First-principles data

PBE run on tetragonal LiYHfZrO₆ (I-4) finished: hole mass (harmonic mean over directions) = 1.214 m_e
PBE run on monoclinic ScYTa₂O₈ (C2) (remark: doubtful) finished: mean electron mass = 1.41 electron masses
r²SCAN run on cubic lead sulfide (Fm-3m), lattice parameters set to BaS values finished: mean electron mass = 0.22 electron masses [observed: unstrained PbS (halite, Fm-3m): electron mass 0.16 m_e]
SevenNet-0 (machine-learned potential) run on cubic tellurium (Pm-3m) finished: volume = 33 Å³ per atom [observed: Te (P3221): volume 33.77 Å³/atom (diffraction)]